| Formula | Symmetry | System | Method | Remark | Calculated lowest direct bandgap [eV] | experimental value |
|---|---|---|---|---|---|---|
| Cd2 Hg1 Te3 | I-4m2 | (001) plane strained biaxially by -2.4%, remaining dimensions unchanged | HSE06@PBE | doubtful: the k-mesh, or the interpolation on it, may be too coarse | 1.064 | - |
| Sb2 Sn1 Te4 | R-3m | -3.6% strain applied along the [11-20] axis | vdW-DF2 | doubtful: the gap is so narrow that the bands may be crossed or inverted | 0.055 | - |
| TiSiO4 (titanium orthosilicate) | Cmmm | +1.5% strain applied along the [001] axis | GW (G0W0 from PBE) | - | 2.865 | - |
| S2 Se1 Zn3 | C222 | - | PBE+D3(BJ) | - | 1.247 | - |
| Ge2Si3 | Imm2 | - | r2SCAN | - | 0.611 | - |
| Mo3 S2 Se6 W1 | Cm | under biaxial strain of -4.5% in the (100) plane | PBE+D3(BJ) | - | 0.946 | - |
| Ba2 O6 Ti1 Zr1 | P4/mmm | -1% strain applied along the [001] axis | HSE06 | - | 3.829 | - |
| ordered Mg0.25Zn0.75O | P3m1 | under biaxial strain of +1.6% in the (0001) plane | PBEsol | - | 1.113 | Mg0.25Zn0.75O (alloy, P63mc): band gap = 3.83 eV (film, optical absorption) |
| Ba2TiSnO6 | P4/mmm | +1% biaxial strain in the (001) plane | r2SCAN | - | 2.443 | - |
| Mg2 Se3 Te1 Zn2 | R3m | - | PBE0 | - | 2.182 | - |
| Ba2 O9 Sn3 Sr1 | P4/mmm | - | HSE06@PBE | - | 3.347 | - |
| InScSi2O7 | C2 | - | HSE06 | - | 5.243 | - |